| formula | space group | case | theory | remark | result | experimental value |
|---|---|---|---|---|---|---|
| Tl2ClI | No. 166 | cell parameters taken from K2ClI | DFT-LDA | without LO-TO splitting | maximum zone-center phonon frequency (no LO-TO splitting) 124 cm^-1 | - |
| Al4TeSe2S | P3m1 | - | PBE+D3(BJ) | - | mh* (harmonic average over directions) 0.310 m₀; Hill shear modulus 18.59 GPa; Hill Young's modulus EH 46.25 GPa; elastic constant C11 90.84 GPa; elastic constant C12 24.34 GPa | - |
| CdMnCl4 (cadmium manganese chloride) | - | two-dimensional (2D) nanosheet, -2% in-plane uniaxial strain perpendicular to the shortest lattice vector | DFT (PBE) | doubtful | conduction-band effective mass 1.85 m₀ | - |
| AgPS3 | No. 12 | - | DFT (PBE) | - | conduction-band effective mass 1.42 m₀ | - |
| ThRu3Si2 (thorium ruthenium silicide) | No. 191 | - | PET-OMat-S (machine-learned potential) | - | incompressibility 194 GPa | - |
| SnGeSi2O8 | No. 6 | under 5 GPa pressure | revPBE+D3(BJ) | - | mh* (harmonic average over directions) 1.448 m₀ | - |
| Zr2TiPtSi4 (zirconium titanium platinum silicide) | No. 6 | +1% equibiaxial strain in (100) | DFT (r2SCAN) | - | electronic DOS in a window of about ±0.2 eV centered on the Fermi energy 0.442 states/eV per atom; energy difference ΔE with respect to the unstrained lattice 1.779 meV atom⁻¹; mean in-plane stress σ∥ (positive = tensile) 1.480 GPa | - |
| 4H-gallium monoselenide | - | uniaxial strain ε = +1% along [11-20] | DFT-LDA | - | conduction-band effective mass 0.10 m₀ | unstrained GaSe (phase not stated): electron mass 1.6 m_e (along c, indirect-gap conduction band minimum) |
| B1 zinc telluride | - | - | DFT (r2SCAN) | - | electronic DOS in a window of about ±0.4 eV centered on the Fermi energy 0.366 states/eV per atom; ΔE relative to the WZ phase 332.8 meV atom⁻¹ | - |
| wurtzite InN | P63mc | -0.75% biaxial strain in the (10-10) plane | PET-OMat-S (machine-learned potential) | - | lowest ω_opt(Γ) (< 0 if imaginary) 88.87 cm^-1 | - |
| Mg2Cd2STe3 | No. 25 | - | PET-OMat-S (machine-learned potential) | - | lowest ω_opt(Γ) (< 0 if imaginary) 34.33 cm^-1 | - |
| tungsten(IV) sulfide | - | two-dimensional (2D) nanosheet, uniaxially strained by +1% along a shortest lattice vector | MACE-MPA-0 (machine-learned potential) | without LO-TO splitting | maximum zone-center phonon frequency (no LO-TO splitting) 419 cm^-1 | - |
| HgSb3 (mercury antimonide) | No. 221 | - | SCAN | doubtful | electronic DOS in a window of about ±0.2 eV centered on the Fermi energy 0.726 states/eV per atom; mean Fermi velocity ⟨vF⟩ 5.429 10⁵ m/s | - |
| L21 Co2FeAl | - | - | WC | - | mean Fermi velocity ⟨vF⟩ 6.185 10⁵ m/s; largest local magnetic moment (spin contribution) 2.758 Bohr magnetons | CoFe0.5Al0.5 (Pm-3m): ordered moment 2.68 μB (film, 10 nm, for Fe, 300 K, XMCD sum rules) |
| Ba2LaNbO6 | C2/m | - | DFT (PBE) | doubtful | mh* (harmonic average over directions) 1.950 m₀ | - |
| InGaAl2Sb4 (indium gallium aluminum antimonide) | No. 115 | uniaxial strain ε = -2% along [110] | PBE+D3(BJ) | doubtful: the gap is so narrow that the bands may be inverted | conduction-band effective mass 0.03 m₀ | - |
| Mg2Mn3AlS8 (magnesium manganese aluminum sulfide) | No. 166 | - | revPBE | doubtful: the run may have ended in a false, metastable or unconverged electronic or spin state | net magnetic moment μ 0.44 μB per atom | - |
| 1T-niobium(IV) selenide | - | - | GFN1-xTB (tight binding) | - | cell volume per atom 17.3 Å3/atom | NbSe2 (P-6m2): volume 21.56 Å³/atom (diffraction) |
| natisite-type Li2TiGeO5 | - | - | DFT (PBEsol) | - | cell volume per atom 10.7 Å3/atom | - |
| MgZn6O7 (magnesium zinc oxide) | No. 8 | +1% equibiaxial strain in (001) | DFT (PBE) | - | cell volume per atom 12.4 Å3/atom | - |
| lead metaantimonate | No. 146 | - | DFT (PBEsol) | - | E_form -1.19 eV atom⁻¹ | - |
| WNbSiGe | No. 25 | - | DFT (PBE) | - | cell volume per atom 16.3 Å3/atom | - |
| VNiSi (vanadium nickel silicide) | No. 216 | - | DFT (r2SCAN) | - | cell volume per atom 13.5 Å3/atom | - |
| MoZrCrN3 (molybdenum zirconium chromium nitride) | No. 156 | - | MACE-MPA-0 (machine-learned potential) | not the ground state | E_form -0.75 eV atom⁻¹ | - |